hexagonal ordered Ba₀.₅Sr₀.₅Cu₂ (P6/mmm, #191) was studied in WC, where its computed band gap equals 0.0 eV.

BeZnSe2 (Pmc21) was studied in PBEsol+D3(BJ), where its computed band gap equals 2.2 eV.

As measured, CdGeP2 (I-42d) has a band gap of 1.8 eV. Within HSE, chalcopyrite CdGeP2 (I-42d) is found to have a computed band gap of 1.7 eV.

Sr2IrH5 (I4mm) (+3.6% uniaxial strain along [001]) was studied in DD-RSH-CAM, where its computed band gap equals 1.6 eV.

trigonal scandium copper gallium oxide (ScCu₂GaO₄) (P3̄m1, #164) (under biaxial strain of +0.75% in the (0001) plane) was studied in HSE, where its computed band gap equals 2.4 eV.

half-Heusler IrNbGe (uniaxially strained by -3% along [111]) was studied in r²SCAN50, where its computed band gap equals 3.6 eV.

orthorhombic Ti-Ta-Nb-Mo compound TiTaNbMo₃ (Cmm2, #35) was studied in HSE03, where its computed band gap equals 0.0 eV.

Within GGA-PBEsol, orthorhombic Ag-Cu-Al compound AgCuAl₂ (Cmme, #67) (at the lattice parameters of IrCuAl₂) is found to have a computed band gap of 0.0 eV.

Within r²SCAN, tetragonal Mg-Pt-Al compound MgPt₂Al (P4/mmm, #123) is found to have a computed band gap of 0.0 eV.

tetragonal Y-Ag-Zn compound Y₃AgZn₂ (P4/mmm, #123) was studied in HISS, where its computed band gap equals 0.0 eV.

Within GGA-PBEsol, monoclinic ordered Sn₀.₄Si₀.₃Ge₀.₃ (Cm, #8) is found to have a computed band gap of 0.0 eV.

In4Al2As3Bi3 (P3m1) was studied in HISS+SOC (remark: doubtful: so small a gap may close between the k-points), where its computed band gap equals 0.1 eV.

orthorhombic bismuth indium oxide (BiInO₃) (Pna2₁, #33) was studied in PBEsol0, where its computed band gap equals 4.8 eV.

tetragonal Ga₂MgSiN₄ (I4̄2m, #121) was studied in LDA, where its computed band gap equals 2.9 eV.

RbNa2SbSeS3 (Cm) (on the lattice of CsNa2SbSeS3) was studied in DD-PBE0, where its computed band gap equals 4.0 eV.

Within HSE, Ag3Cu5 (Cmmm) is found to have a computed band gap of 0.0 eV.

Within HISS, trigonal copper gallium germanide (Cu₂Ga₂Ge) (P3̄m1, #164) is found to have a computed band gap of 0.0 eV.

monoclinic AlScSi₂O₇ (C2, #5) (at the lattice parameters of LuAlSi₂O₇) was studied in HSE, where its computed band gap equals 6.2 eV.

Si5Ge (P21) was studied in HSE, where its computed band gap equals 1.6 eV.

As measured, AgGaTe2 (I-42d) has a band gap of 1.32 eV (chalcopyrite, direct). Within HSE, tetragonal silver gallium telluride (AgGaTe₂) (I4̄2d, #122) is found to have a computed band gap of 1.2 eV.

Within HSE, Al2B4As3P3 (Cm) is found to have a computed band gap of 0.7 eV.

As measured, CuAlGaO4 (phase not stated) has a band gap of 1.87 eV. CuAlGaO4 (Imma) was studied in HSE (remark: doubtful), where its computed band gap equals 2.5 eV.

LuSc3O6 (R3) was studied in HSE, where its computed band gap equals 6.2 eV.

Within GGA-PBEsol, tetragonal Ti-Au-In compound TiAuIn₂ (P4/mmm, #123) (uniaxially strained by -2.4% along [001]) is found to have a computed band gap of 0.0 eV.

Within HSE12+SOC, CaRuAl2 (P4/mmm) is found to have a computed band gap of 0.0 eV.

Measurements on NiP2 (C2/c) find an optical gap of 0.73 eV (300 K, direct). orthorhombic nickel phosphide (NiP₂) (Pnnm, #58) was studied in vdW-DF3-opt2, where its computed band gap equals 0.0 eV.

AgNi5 (Pmmm) (on the lattice of AgCu5) was studied in HSE, where its computed band gap equals 0.0 eV.

Within LDA, CsNa2TaS4 (I-42m) is found to have a computed band gap of 2.4 eV.

trigonal zirconium titanium vanadium nitride (Zr₂TiVN₄) (P3m1, #156) was studied in HSE, where its computed band gap equals 0.0 eV.

Within HISS, monoclinic In₅P₂N₂Sb (Cm, #8) is found to have a computed band gap of 0.0 eV.

Within r²SCAN+SOC, cubic silver magnesium rhodium hydride (AgMgRhH₆) (F4̄3m, #216) is found to have a computed band gap of 2.3 eV.

In the lab, AlAs (F-43m) shows a band gap of 2.2 eV (0 K). wurtzite AlAs (P63mc) was studied in LDA, where its computed band gap equals 1.6 eV.